DFT results

Within r2SCAN+U+rVV10, MnTiF6·6H2O (R-3) is found to have a computed minimum direct band gap of 2.01 eV.
Within hybrid DFT (HSE06), CoO2 (No. 12) is found to have a computed minimum direct band gap of 2.82 eV.
Ag2Mo2O7 (No. 12) was studied in hybrid DFT (HSE06), where its computed minimum direct band gap equals 3.30 eV and its computed Eg^SOC equals 3.22 eV. Experimentally, Ag2Mo2O7 (P-1) has a smallest direct gap of 2.71 eV (diffuse reflectance) and a band gap of 2.63 eV (diffuse reflectance).
Within hybrid DFT (HSE06), CaCl6KPu (No. 163) is found to have a computed minimum direct band gap of 3.71 eV.
C26H34Br4Ru2 (P-1) was studied in r2SCAN+rVV10, where its computed minimum direct band gap equals 2.38 eV.
Within hybrid DFT (HSE06), Mn2O4Sn (No. 74) is found to have a computed minimum direct band gap of 1.64 eV and a computed Eg^SOC of 1.32 eV.
Zr2Sb2S7 (Imm2) was studied in hybrid DFT (HSE06), where its computed minimum direct band gap equals 1.66 eV, its computed Eg^SOC equals 1.60 eV and its computed direct gap Eg,dir with spin-orbit coupling included equals 1.66 eV.
Ag2Al2TeSe3 (C2) was studied in GW (G0W0 from r2SCAN), where its computed minimum direct band gap equals 2.49 eV, its quasiparticle weight at the valence band maximum equals 0.77, its Z(CBM) equals 0.80, its computed Eg^SOC equals 2.42 eV and its computed direct gap Eg,dir with spin-orbit coupling included equals 2.42 eV.
chalcopyrite GeP2Zn (No. 122) was studied in hybrid DFT (HSE06), where its computed minimum direct band gap equals 2.04 eV and its computed Eg^SOC equals 1.88 eV. Experimentally, it has a smallest direct gap of 2.37 eV (chalcopyrite, 298 K) and a band gap of 2.2 eV (chalcopyrite, 0 K, direct).
ordered AgIn0.5Ga0.5Te2 (No. 82) was studied in r2SCAN+rVV10, where its computed minimum direct band gap equals 0.69 eV and its computed Eg^SOC equals 0.50 eV. When AgIn0.5Ga0.5Te2 (alloy, I-42d) is measured, the band gap is 1.14 eV (film, optical absorption) and the band gap is 1.12 eV (film, 295 K, optical absorption edge).
Rb2Re3Se6 (No. 15) was studied in hybrid DFT (HSE06), where its computed minimum direct band gap equals 1.84 eV, its computed Eg^SOC equals 1.78 eV and its computed direct gap Eg,dir with spin-orbit coupling included equals 1.78 eV.
Within hybrid DFT (HSE06), CaCdCl6Mg (No. 163) is found to have a computed minimum direct band gap of 5.82 eV and a computed Eg^SOC of 5.81 eV.
AlCa2FeO5 (No. 62) was studied in hybrid DFT (HSE06), where its computed minimum direct band gap equals 3.72 eV.
Within hybrid DFT (HSE06), InO6VZn2 (No. 15) is found to have a computed minimum direct band gap of 4.08 eV and a computed Eg^SOC of 4.04 eV.
Within hybrid DFT (HSE06), spinel Fe2MnO4 (No. 227) is found to have a computed minimum direct band gap of 1.63 eV.
Ca3Ga4O9 (Cmm2) was studied in GW (G0W0 from r2SCAN), where its computed minimum direct band gap equals 5.35 eV, its quasiparticle weight at the valence band maximum equals 0.77, its Z(CBM) equals 0.84, its computed Eg^SOC equals 5.35 eV and its computed direct gap Eg,dir with spin-orbit coupling included equals 5.35 eV.